Computed values

CaCuSnO4 [I4mm] was studied in MACE-MPA-0 (machine-learned potential), where its mean atomic volume equals 12 Å³/atom. Within DFT (PBEsol), In2BP2As [Imm2] is found to have a mean atomic volume of 21 Å³/atom. HfSnGe2O8 [Cmm2] ((010) plane strained biaxially by -1.2%) was studied in SevenNet-l3i5 (machine-learned potential), where its mean atomic volume equals 11 Å³/atom. Within rSCAN, SbGaAs2 [R3m] is found to have a mean atomic volume of 30 Å³/atom. R8 Si [R-3] was studied in DFT-LDA, where its mean atomic volume equals 18 Å³/atom. In the lab, Si (Fd-3m) shows a volume of 20.02 Å³/atom (300 K, diffraction). Within rev-vdW-DF2, TaReSe3Te [P3m1] is found to have a mean atomic volume of 22 Å³/atom. Within PET-MAD-S 1.6 (machine-learned potential), PbSiGe2 [P3m1] (at 3 GPa) is found to have a mean atomic volume of 25 Å³/atom. Within TPSS, Ga2Al3N5 [I-4m2] (at p = 6 GPa) is found to have a mean atomic volume of 11 Å³/atom. Within PET-OMat-S (machine-learned potential), Ni2Cu3Al [Pm] (-2.4% biaxial strain in the (001) plane) is found to have a mean atomic volume of 12 Å³/atom. Within DFT-LDA, Pb4C3Ge [P-43m] is found to have a mean atomic volume of 21 Å³/atom. SiGeO4 [P21/c] was studied in DFT (PBEsol), where its mean atomic volume equals 9 Å³/atom. MnP-type NiSi [Pnma] was studied in DFT-LDA, where its mean atomic volume equals 11 Å³/atom. Measurements on it find a volume of 12.09 Å³/atom (diffraction). NiCuSn8 [C222] was studied in DFT (PBEsol), where its mean atomic volume equals 23 Å³/atom. La2NiZnO6 [R-3] (uniaxial strain ε = +3% along [0001]) was studied in MACE-MPA-0 (machine-learned potential), where its mean atomic volume equals 12 Å³/atom. Na2La2Si3O10 [I4/mmm] was studied in MACE-MPA-0 (machine-learned potential), where its mean atomic volume equals 11 Å³/atom. HfTa5N6 [P-6m2] was studied in DFT (PBE), where its mean atomic volume equals 11 Å³/atom. normal spinel Mg2TiO4 [Fd-3m] was studied in PET-OMat-S (machine-learned potential), where its mean atomic volume equals 11 Å³/atom. InGa2AlSe4 [P3m1] was studied in vdW-DF-cx, where its mean atomic volume equals 26 Å³/atom. Cs2ZrF6 [P-3m1] was studied in PET-MAD-S 1.6 (machine-learned potential), where its mean atomic volume equals 20 Å³/atom. Experiment gives it a volume of 19.81 Å³/atom (diffraction). Zr2Ta3C5 [C2/m] was studied in DFT (PBEsol), where its mean atomic volume equals 12 Å³/atom. Within DFT (PBE), TaNbV3Mn [R3m] ((0001) plane strained biaxially by +2%) is found to have a mean atomic volume of 15 Å³/atom. InGaTe3 [R32] was studied in DFT (r2SCAN), where its mean atomic volume equals 30 Å³/atom. Within DFT (PBEsol), L12 Pt3Fe [Pm-3m] (remark: not the ground state) is found to have a mean atomic volume of 14 Å³/atom. Measurements on it find a volume of 14.42 Å³/atom (diffraction). HfNb2WN4 [Pmm2] ((001) plane strained biaxially by +0.5%) was studied in PET-MAD-S 1.6 (machine-learned potential), where its mean atomic volume equals 11 Å³/atom. Within DFT (PBEsol), CuAl [Pm-3m] is found to have a mean atomic volume of 13 Å³/atom. Experimentally, CuAl (C2/m) has a volume of 14.03 Å³/atom (diffraction). LiZrNbAg [Pmm2] ((100) plane strained biaxially by -1%) was studied in DFT (PBE), where its mean atomic volume equals 18 Å³/atom. Within DFT (r2SCAN), Sr2HfSnO6 [Fm-3m] (at p = 4 GPa) is found to have a mean atomic volume of 13 Å³/atom. Within MACE-MPA-0 (machine-learned potential), TaVO4 [Cmmm] (+0.8% biaxial strain in the (001) plane) is found to have a mean atomic volume of 12 Å³/atom. Within SevenNet-l3i5 (machine-learned potential), In2Ga2As3Sb [R3m] (uniaxial strain ε = -0.75% along [0001]) is found to have a mean atomic volume of 28 Å³/atom. CaIn [Pm-3m] was studied in DFT (r2SCAN), where its mean atomic volume equals 28 Å³/atom. Within PET-MAD-S 1.6 (machine-learned potential), In7Sn [P-6m2] is found to have a mean atomic volume of 26 Å³/atom. Within MACE-MPA-0 (machine-learned potential), Sc2GeHfO7 [Cm] is found to have a mean atomic volume of 14 Å³/atom.